When MgLuAlO4 (R3m) is calculated with r²SCAN, the calculated widest band gap in the vicinity of the Fermi level is 4.365 eV and the calculated E_gap (HOMO-LUMO) is 4.365 eV.
We ran HISS on an antimony-for-tellurium substitution (SbTe) in Mg₃Se₂Te (Cc, no. 9) (sublattice concentration 1/8) and found that its calculated widest band gap in the vicinity of the Fermi level is 1.562 eV, its calculated E_gap (HOMO-LUMO) is 1.440 eV, its net magnetic moment of the simulation cell (spin only) is 1 Bohr magnetons and its largest local spin magnetic moment μ_spin is 0.365 Bohr magnetons.
When an indium-for-calcium substitution (InCa) in CaAgRhH₆ (F4̄3m, no. 216) (sublattice concentration 1/8) is calculated with HSE, the calculated widest band gap in the vicinity of the Fermi level is 2.696 eV and the calculated E_gap (HOMO-LUMO) is 0.000 eV.
When CsLi₂BiBr₆ (R3̄, no. 148) is calculated with HSE, the calculated widest band gap in the vicinity of the Fermi level is 4.272 eV and the calculated E_gap (HOMO-LUMO) is 4.272 eV.
We ran r2SCAN+SOC on Tl₂InBiBr₆ (R3, no. 146) and found that its calculated widest band gap in the vicinity of the Fermi level is 0.570 eV and its calculated E_gap (HOMO-LUMO) is 0.570 eV.
We ran GGA-PBEsol on a neutral interstitial fluorine atom (Fᵢ) in glaserite-type K₃NaMo₂O₈ (P3̄m1, no. 164) (42-atom simulation cell) (remark: doubtful) and found that its calculated widest band gap in the vicinity of the Fermi level is 3.006 eV.
When a neutral sulfur-site vacancy (VS) (next to 5 Pb and 1 Sn) in Pb₆CdSnS₈ (P2/m, no. 10) (32-atom simulation cell) is calculated with HSE, the calculated widest band gap in the vicinity of the Fermi level is 0.734 eV and the calculated E_gap (HOMO-LUMO) is 0.734 eV.
When 8H-SiC is calculated with DD-r2SCANH, the calculated widest band gap in the vicinity of the Fermi level is 2.982 eV and the calculated E_gap (HOMO-LUMO) is 2.982 eV. In experiments on SiC (P63mc), the band gap is 2.86 eV (8H, indirect, exciton gap).
When I substituting for Cl (site 1 of 2) in Cs2NiBrCl5 (I4mm) (20% I) is calculated with GGA-PBEsol, the calculated widest band gap in the vicinity of the Fermi level is 2.952 eV and the calculated E_gap (HOMO-LUMO) is 0.890 eV.
When a gallium-for-silicon substitution (GaSi) (4-fold site) in Ge₂SiN₄ (R3m, no. 160) (sublattice concentration 1/4) is calculated with r²SCAN, the calculated widest band gap in the vicinity of the Fermi level is 2.753 eV and the calculated E_gap (HOMO-LUMO) is 0.000 eV.
When YSc₂InN₄ (P2/m, no. 10) is calculated with GW (G₀W₀@r2SCAN), the calculated widest band gap in the vicinity of the Fermi level is 1.645 eV and the calculated E_gap (HOMO-LUMO) is 1.645 eV.
We ran HSE on Y₂SiMoO₈ (C2, no. 5) and found that its calculated widest band gap in the vicinity of the Fermi level is 3.695 eV and its calculated E_gap (HOMO-LUMO) is 3.695 eV.
We ran r²SCAN on a gallium-for-germanium substitution (GaGe) in Ti₂GeO₆ (C2/c, no. 15) (sublattice concentration 1/4) and found that its calculated widest band gap in the vicinity of the Fermi level is 4.168 eV and its calculated E_gap (HOMO-LUMO) is 0.000 eV.
When a sulfur-for-oxygen substitution (SO) in spinel Sc₂ZnO₄ (dopant: S, 12.5%) is calculated with DSH, the calculated widest band gap in the vicinity of the Fermi level is 4.643 eV and the calculated E_gap (HOMO-LUMO) is 4.643 eV.
When a neutral interstitial oxygen atom (Oᵢ) in MnSb₄Se₇ (C2/m, no. 12) (36-atom simulation cell) is calculated with HSEsol (remark: not the ground state; doubtful), the calculated widest band gap in the vicinity of the Fermi level is 0.802 eV and the net magnetic moment of the simulation cell (spin only) is 13 Bohr magnetons.
When a phosphorus-for-sulfur substitution (PS) in Cd₄SSe₃ (Pmm2, no. 25) (sublattice concentration 1/4) is calculated with r²SCAN, the calculated widest band gap in the vicinity of the Fermi level is 1.005 eV and the calculated E_gap (HOMO-LUMO) is 0.000 eV.
We ran r2SCANh on zinc-blende ZnSe (F-43m) and found that its calculated widest band gap in the vicinity of the Fermi level is 2.531 eV and its calculated E_gap (HOMO-LUMO) is 2.531 eV. In the lab, it shows a band gap of 2.82 eV.
When a nickel-for-germanium substitution (NiGe) in alpha-quartz GeO₂ (dopant: Ni, 11.1%) is calculated with r2SCAN0, the calculated widest band gap in the vicinity of the Fermi level is 2.108 eV, the calculated E_gap (HOMO-LUMO) is 2.108 eV, the net magnetic moment of the simulation cell (spin only) is 4 Bohr magnetons and the largest local spin magnetic moment μ_spin is 2.175 Bohr magnetons. Measurements on undoped GeO2 (hexagonal, quartz type, P3121) find a band gap of 6.6 eV.
We ran HSEsol on YHBrI (P6₃mc, no. 186) and found that its calculated widest band gap in the vicinity of the Fermi level is 3.929 eV and its calculated E_gap (HOMO-LUMO) is 3.929 eV.
We ran HSE on Y₂CN₂O₂ (P3̄m1, no. 164) and found that its calculated widest band gap in the vicinity of the Fermi level is 5.210 eV and its calculated E_gap (HOMO-LUMO) is 5.210 eV.
When a cadmium-for-sodium substitution (CdNa) in NaAgF₂ (P6₃/mmc, no. 194) (sublattice concentration 1/8) is calculated with r2SCAN+D4, the calculated widest band gap in the vicinity of the Fermi level is 1.636 eV and the calculated E_gap (HOMO-LUMO) is 0.000 eV.
When P substituting for C (site 4 of 4) in GeSi3C3Sn (C2) (1 in 12) is calculated with LDA, the calculated widest band gap in the vicinity of the Fermi level is 0.346 eV and the calculated E_gap (HOMO-LUMO) is 0.000 eV.
We ran HSE on a tellurium-for-antimony substitution (TeSb) in In₄P₃Sb (Amm2, no. 38) (sublattice concentration 1/4) and found that its calculated widest band gap in the vicinity of the Fermi level is 0.540 eV and its calculated E_gap (HOMO-LUMO) is 0.000 eV.
We ran r2SCANh on β-MgMoO₄ (C2/m, no. 12) and found that its calculated widest band gap in the vicinity of the Fermi level is 4.954 eV and its calculated E_gap (HOMO-LUMO) is 4.954 eV. Measurements on it find an optical gap of 4.97 eV (the energy at which the edge's Urbach tails converge, from 100 to 500 K, by optical absorption, on a single crystal).
We ran DD-PBE0 on a neutral barium-site vacancy (VBa) (site 2 of 3) in Ba₄Bi₂O (P2₁/m, no. 11) (28-atom simulation cell) (remark: doubtful: the cell, or its vacuum, may be too small for this result) and found that its calculated widest band gap in the vicinity of the Fermi level is 1.037 eV and its calculated E_gap (HOMO-LUMO) is 1.037 eV.
When Ga₄Al₃As₇ (R3, no. 146) is calculated with v2-sregTM, the calculated widest band gap in the vicinity of the Fermi level is 1.564 eV and the calculated E_gap (HOMO-LUMO) is 1.564 eV.
When CaMg₂Ti₂O₇ (Imm2, no. 44) is calculated with HSE, the calculated widest band gap in the vicinity of the Fermi level is 4.070 eV and the calculated E_gap (HOMO-LUMO) is 4.070 eV.
We ran HSE on a selenium-for-nitrogen substitution (SeN) in Sn₂CN₂O (Pccn, no. 56) (sublattice concentration 1/16) and found that its calculated widest band gap in the vicinity of the Fermi level is 1.039 eV and its calculated E_gap (HOMO-LUMO) is 0.000 eV.
When an oxygen-for-fluorine substitution (OF) (next to 2 Cd) in Rb₂MgCdF₆ (P4/mmm, no. 123) (sublattice concentration 1/18) is calculated with r2SCANh (remark: doubtful), the calculated widest band gap in the vicinity of the Fermi level is 3.115 eV.
When a sodium-for-lead substitution (NaPb) (site 1 of 3) in Pb₆Se₅Te (P3̄m1, no. 164) (sublattice concentration 1/18) is calculated with HSE, the calculated widest band gap in the vicinity of the Fermi level is 1.008 eV and the calculated E_gap (HOMO-LUMO) is 0.000 eV.
When a neutral oxygen-site vacancy (VO) (site 1 of 3) in Ba₂Zr₃O₈ (C2/m, no. 12) (26-atom simulation cell) is calculated with DD-r2SCANH, the calculated widest band gap in the vicinity of the Fermi level is 3.675 eV and the calculated E_gap (HOMO-LUMO) is 2.572 eV.
We ran AK13 on In₄Al₂P₅As (Cm, no. 8) and found that its calculated widest band gap in the vicinity of the Fermi level is 2.284 eV and its calculated E_gap (HOMO-LUMO) is 2.284 eV.